Calculated properties

| compound | space group | case | functional | remark | ΔH_f [eV atom⁻¹] | expt. |
|---|---|---|---|---|---|---|
| tetragonal BaCuTeF | P4/nmm, No. 129 | - | optB88-vdW | - | -2.1 | - |
| monoclinic CsInTe2 | C2/c, No. 15 | - | rev-vdW-DF2 | - | -0.7 | - |
| cubic sodium chlorate | - | - | r2SCAN+D4 | - | -0.8 | formation enthalpy -365.8 kJ/mol, or -0.7582 eV/atom (298.15 K, National Bureau of Standards evaluation of thermochemical measurements) |
| benitoite-type BaTiSi3O9 | - | - | LAK | - | -3.2 | - |
| L12 FeNi3 | - | - | revPBE+D3 | - | -0.1 | - |
| fluorapatite (pentacalcium fluoride triphosphate) | - | - | vdW-DF-cx | - | -3.1 | formation enthalpy -13744 kJ/mol for Ca10(PO4)6F2 (fluorapatite, 298 K, natural) |
| aragonite calcium carbonate | - | - | RPBE | - | -2.1 | formation enthalpy -1207.1 kJ/mol (aragonite) |
| inyoite (CaB3O3(OH)5·4H2O) | - | - | optB86b-vdW | it relaxed far from the starting structure | -1.6 | - |
| orthorhombic NaSc(SeO3)2 | Pnma, No. 62 | - | HSEsol | - | -1.8 | - |
| monoclinic TaCl4 (tantalum(IV) chloride) | C2/m, No. 12 | - | B3LYP | - | -1.5 | formation enthalpy -705 kJ/mol, or -1.461 eV/atom (monoclinic, 298 K) |
| gamma′-tetrairon mononitride | Pm-3m, No. 221 | - | r2SCANh | - | 0.0 | formation enthalpy -11.1 kJ/mol (γ', 298 K) |
| TeI4 | I41/amd | - | OFR2 | - | -0.1 | TeI4 (phase not stated): formation enthalpy -41.1 kJ/mol, or -0.0852 eV/atom (average from literature data) |
| hexagonal NbCo3 | P63mc, No. 186 | - | r2SCANh | - | 0.0 | NbCo3 (phase not stated): formation enthalpy -14.1 kcal/mol (298 K) |
| B2 ScCu | Pm-3m, No. 221 | - | optB86b-vdW | - | -0.3 | - |
| tetragonal Li2B4O7 (LB4) | I41cd, No. 110 | on the r2SCAN structure | RPA | - | -2.6 | formation enthalpy -3374.4 kJ/mol (tetragonal, 298 K) |
| modified-fluorite ruthenia | - | - | HSE06+D3 | - | -0.9 | RuO2 (P42/mnm): formation enthalpy -72.8 kcal/mol (298 K) |
| cryolite-type potassium hexafluoroyttrate | P21/c, No. 14 | - | r2SCAN | - | -3.6 | - |
| orthorhombic Cs2HgSe2 | Pbam, No. 55 | - | BEEF-vdW | - | -0.9 | - |
| langasite-type calcium tantalum gallium silicate | - | - | BLYP | - | -2.7 | - |
| BaLa2In2Se7 | Pbam | - | LDA | - | -1.5 | - |
| B2 NiGa | Pm-3m, No. 221 | - | LAK | - | -0.3 | formation enthalpy -89.81 kJ/mol (powder, 298 K, direct synthesis calorimetry) |
| Ca2CuO3 | Immm | - | optB86b-vdW | - | -2.4 | - |
| orthorhombic calcium metastannate | - | - | PBE0 | - | -2.3 | - |
| Lu5In3 | P63/mcm | - | PBE+D3 | - | -0.3 | - |